Calculated properties

| Formula | Space group | Case | experimental value | Method | Remark | Result |
|---|---|---|---|---|---|---|
| CdZnSnO₄ | P2/m | - | - | PBEsol | - | cell volume per atom 12.0 Å³/atom |
| NaAgF3 | Pm-3m | - | - | SevenNet-0 (machine-learned potential) | - | B0 54 GPa |
| NbAu₆Ag | C2/m | - | - | revTPSS | - | D(E) averaged from about 0.2 eV below to about 0.2 eV above EF 0.449 states/eV per atom |
| Ru3Ga2B2 | Cmmm | - | - | PBEsol | - | D(E) averaged from about 0.2 eV below to about 0.2 eV above EF 0.446 states/eV per atom; Hill shear modulus 61.85 GPa; polycrystalline Young's modulus (Hill) 171.2 GPa; Poisson's ratio (Hill) 0.384; polycrystalline longitudinal sound velocity 5.782 km s⁻¹; polycrystalline transverse sound velocity 2.509 km s⁻¹ |
| LuGaH₄F₂ | I4/mmm | - | - | vdW-DF | - | cell volume per atom 15.3 Å³/atom |
| Co3RhAl4 | Im-3m | - | - | MS-B86bl | - | ΔEf -0.75 eV atom⁻¹ |
| SrScAg₂Ga₂ | P3̄m1 | uniaxial strain ∥ [0001]: +2.25% | - | HSE06 | - | calculated VBM–CBM gap 0.00 eV |
| VCoNiSi₃ | R3m | - | - | TASK | - | energy at which optical absorption first reaches 10 per micrometre 1.341 eV; reflectance at 589 nm 47.12 %; refractive index n (λ = 589 nm) 4.279; optical extinction coefficient at a wavelength of 589 nm 2.121; refractive index n (λ = 193 nm) 2.006; optical extinction coefficient at a wavelength of 193 nm 2.404 |
| Cs₂MnF₅ | P4/mmm | - | - | LDA+U | not the ground state | magnetic moment 0.50 Bohr magnetons per atom |
| chalcopyrite CuBSe₂ | - | -4.5% equibiaxial strain in (001) | - | GLLB-SC | - | calculated VBM–CBM gap 2.88 eV |
| Cu3Ti-type Cu₃Sn | - | uniaxial strain ∥ [010]: -1.2% | Cu3Sn (Pmmn): a = 4.32, b = 5.49, c = 4.74 Å (diffraction, on the paper's own axes); unstrained Cu3Sn (orthorhombic Cu3Ti type, Pmmn): density 8.9 g/cm³ | r2SCAN | - | length of lattice vector a 4.298 angstrom; unit cell dimension b 5.408 angstrom; lattice parameter c 4.826 angstrom; calculated density 9.158 g/cm³; average distance from each atom to its closest neighbor 2.610 angstrom; d_min(Cu–first shell) 2.578 angstrom |
| Pd8Cd | I4/mmm | - | - | GFN1-xTB (tight binding) | - | elastic tensor component C44 34.15 GPa; Poisson's ratio (Hill) 0.415; polycrystalline longitudinal sound velocity 3.656 km s⁻¹; polycrystalline transverse sound velocity 1.393 km s⁻¹; θD from elastic constants 186.8 K |